* Nb4MnCrB4 (space group P4/m): PBEsol K0 281 GPa
* tungsten trisulphide (WS3) (space group Pbcn), at 0.5 GPa: rev-vdW-DF2 longest S–neighbour distance in the first coordination sphere 2.339 Å, relative volume variation -2.050 %
* VSn2PtS8 (space group P2/m), -3.6% uniaxial strain along [100]: OFR2 DOS within ~0.4 eV of EF 0.297 states/eV per atom, spin polarisation near the Fermi level 55.78 %, largest atomic spin magnetic moment 1.152 μ_B
* WAg2Ni2 (space group C2/m): OFR2 DOS within ~0.2 eV of EF 0.395 states/eV per atom
* digadolinium carbide (Gd2C) (space group R-3m): HSE06 magnetization M 5.13 μB/atom; vs experiment: saturation moment per atom = 5.2 μB (anti-CdCl2-type layered rhombohedral, single crystal, 2 K, vibrating sample magnetometry)
* AgHg2AlS4 (space group I-42m): mTASK calculated bandgap 1.61 eV
* LiCd2GaS4 (space group I-4), +4.5% biaxial strain in the (001) plane: mBEEF CBM effective mass 0.25 m_e
* Pb5GeO8 (space group P-1): r²SCAN+rVV10 calculated density 9.214 g/cc, mean nearest-neighbor separation 2.043 Å, lattice parameter a 5.229 Å, length of lattice vector b 5.457 Å, cell length c 8.022 Å, Ge-site bond length averaged over the 6 nearest neighbours 1.913 Å
* plutonium monotelluride (PuTe) (space group Pm-3m): vdW-DF2 E_f -1.10 eV atom⁻¹
* Ni2AgS4 (space group P2/m), -2.4% biaxial strain in the (001) plane: PET-OMat-S (machine-learned potential) strain-induced change in total energy 7.866 meV atom⁻¹, mean biaxial stress (tension positive) -2.940 GPa
* InAs4Al2N7 (space group R3m): LDA (remark: doubtful: it includes the strain energy of another functional's geometry) E_f -0.17 eV atom⁻¹
* BaPbTiSe4 (space group P21/m): LAK (remark: doubtful) direction-averaged hole mass mh (harmonic mean) 1.206 m_e
* D023 Pd3In, +1.5% uniaxial strain along [001], other dimensions held: LDA (remark: doubtful: the average over energy may be far from the value at the Fermi level itself, and can even change the other way) DOS within ~0.2 eV of EF 0.515 states/eV per atom
* Hf6AlGa2N3 (space group C2/m): r²SCAN+SOC (remark: doubtful: it includes the strain energy of another functional's geometry) E_f -1.14 eV atom⁻¹
* KPN5O2 (space group P21/c): PBEsol calculated density 1.984 g/cc, mean nearest-neighbor separation 1.483 Å, lattice parameter a 5.110 Å, length of lattice vector b 13.95 Å, cell length c 8.314 Å, conventional unit cell angle β 103.5 deg
* TaPt7 (space group I4/mmm): HSE06 (remark: doubtful: it includes the strain energy of another functional's geometry) E_f -0.51 eV atom⁻¹
* SrAg2SnS4 (space group I222), -2.4% uniaxial strain along [010], other dimensions held: BLYP strain-induced change in total energy 0.922 meV atom⁻¹, uniaxial stress (tension positive) -0.473 GPa
* rutile niobium dioxide: HISS DOS within ~0.2 eV of EF 0.196 states/eV per atom
* Ca2ZrO4 (space group I4/mmm): rigid-ion Morse (force field) lowest Γ-point phonon frequency excluding acoustic modes (imaginary reported as negative) -99.41 1/cm
* SrO (space group P63/mmc): N12 calculated bandgap 2.75 eV; vs experiment: SrO (Fm-3m): band gap = 5.7 eV
* In3Ga4PAs6 (space group Cm): PBEsol (remark: doubtful: the gap is so narrow that the bands may be crossed or inverted) calculated bandgap 0.06 eV
* Sr3SiO (space group Imma), +1% biaxial strain in the (100) plane: r2SCAN average volume per atom 26.1 Å³ per atom; vs experiment: unstrained Sr3SiO (Pnma): volume = 25.54 Å³/atom (diffraction)
* strontium hexaboride (SrB6) (space group Pm-3m): optB88-vdW average volume per atom 10.5 Å³ per atom
* Ti2Co3NiSiGe3 (space group P1), -1% uniaxial strain along [100]: LDA calculated bandgap 0.00 eV